Computed values

Formula	Symmetry	Case	Theory	Remark	Result	experiment
ReO3-type WO3	-	sheared by +6.75% between the [001] and [110] axes	LDA	without LO-TO splitting	highest zone-center phonon frequency 647 cm-1	-
LiY2RuO6	P21/c	-	HSE06	not the ground state	formation energy -2.58 eV/atom	-
kesterite Cu2ZnSnSe4	-	sheared by +4.5% between the [110] and [001] axes	PET-OMAD-S+D3(BJ) (machine-learned potential)	without LO-TO splitting	highest zone-center phonon frequency 234 cm-1	unstrained Cu2ZnSnSe4 (I-4): highest zone-centre phonon 236 cm⁻¹ (powder, Raman)
Na2HgSiS4	I-42m	in the Ag2HgSiS4 lattice	r2SCAN	without LO-TO splitting	highest zone-center phonon frequency 545 cm-1	-
LaCoZn	P-6m2	on the lattice of LaIrZn	HSE06	doubtful: the cells may be in different spin or electronic states, so their differences needn't come from the stated change	net magnetic moment 0.45 μB/atom	-
ordered Mo0.5W1.5IrNi	Fmm2	-	PBEsol	-	longitudinal speed of sound in a polycrystal 5.449 km/s; transverse speed of sound in a polycrystal 2.905 km/s; elastic Debye temperature 402.2 K	-
MoPt2-type VPt2	Immm	-	SG4	-	density of states within about 0.2 eV of the Fermi level 0.677 states/eV per atom; mean Fermi velocity 4.693 10⁵ m/s	-
ordered LiInSe1.5Te0.5	C2	-	r2SCAN	-	calculated smallest direct gap 1.953 eV	-
B2 TiCu	-	in the TiRu lattice	HSE06	without LO-TO splitting	highest zone-center phonon frequency 228 cm-1	-
Sc2CuIn	P4/mmm	-	PET-MAD-S 1.6 (machine-learned potential)	-	bulk modulus 76 GPa	-
BaSrMgAs2	Cmc21	-	rev-vdW-DF2	doubtful: it includes the strain energy of another functional's geometry	formation energy -1.12 eV/atom	-
CdSiGeO5	C2/c	-	HISS	-	volume 10.4 Å³/atom	-
Ba2N2I	C2/c	-	HSE06	-	formation energy -1.05 eV/atom	-
Ca4Cu3AuGa2	Cm	+2% biaxial strain in the (001) plane	PET-MAD-S 1.6 (machine-learned potential)	-	lowest optical phonon at the zone centre (negative if imaginary) 54.74 cm⁻¹	-
Cu2As	P4/nmm	-	LDA	-	formation energy 0.01 eV/atom	-
NiZrF6	Fm-3m	-	PBEsol+U	-	net magnetic moment 0.25 μB/atom	-